DFT results

HSE06 predicts that Al4Te3S3 (Cm) has a lattice constant a of 12.46 Å, a unit-cell parameter b of 7.292 Å, a length of lattice vector c of 7.242 Å, a volumetric mass density of 3.473 g/cc, a mean NN distance of 2.379 Å and a β (conventional cell) of 121.5 deg.

Experiment gives unstrained BaNb2O6 (C2221) a band gap of 3.77 eV (powder, diffuse reflectance). B3LYP predicts that BaNb2O6 (barium metaniobate) (Pmma) (+2.4% isotropic strain within the (001) plane) has a calculated band gap of 3.50 eV.

r2SCAN predicts that Cu4NiPt5 (P4/mmm) (remark: doubtful: it includes the strain energy of another functional's geometry) has a formation energy from the elements of -0.15 eV/atom.

revTPSS gives CoSi2 (cobalt disilicide) (C2/m) a DOS within ~0.2 eV of EF of 0.407 states/eV per atom.

r2SCAN predicts that Cd3Al2O6 (R3m) has an average volume per atom of 12.4 Å^3/atom.

PET-OMat-S (machine-learned potential) gives HfCo6Ge4 (P-6m2) a formation energy from the elements of -0.32 eV/atom.

r2SCAN predicts that Hf4ZrS6Se4 (P3m1) (remark: doubtful: it includes the strain energy of another functional's geometry) has a formation energy from the elements of -1.72 eV/atom.

r2SCAN+D3(BJ) gives GaAlS2Se (Cmc21) a volumetric mass density of 3.883 g/cc, a mean NN distance of 2.301 Å, a lattice constant a of 3.660 Å, a unit-cell parameter b of 18.91 Å, a length of lattice vector c of 5.927 Å and an average of the 6 shortest interatomic distances from the Al site of 2.474 Å.

PBEsol predicts that LuKTe2 (P63/mmc) has a directionally averaged hole effective mass (harmonic mean) of 0.334 m_0, a G_Hill of 18.88 GPa, a Young's modulus E in the Hill approximation of 47.08 GPa, a c11 of 57.75 GPa and a c12 of 19.63 GPa.

r2SCAN gives Cd3PtAu2 (P4/mmm) a DOS within ~0.2 eV of EF of 0.301 states/eV per atom, a c11 of 108.2 GPa, a c12 of 128.2 GPa, a c13 of 120.0 GPa, a c33 of 132.7 GPa and a c44 of 39.65 GPa.

r2SCAN gives SrBaNa2B2O6 (Cm) (+2% isotropic strain within the (100) plane) (remark: doubtful: two programs disagree under PBEsol) a directionally averaged hole effective mass (harmonic mean) of 2.508 m_0.

In the lab, unstrained PdMn (P4/mmm) shows a band gap of 0 eV (metallic, no gap). PBEsol+DMFT gives CsCl-type PdMn (-2.4% isotropic strain within the (001) plane) (remark: not the ground state) a calculated band gap of 0.00 eV.